C3H9AlCl2OSi (P21/c): calculated and measured properties

Volume
- calculated, r2SCAN+rVV10: 12.66 Å³/atom
- measured: 13.44 Å³/atom (176 K, diffraction)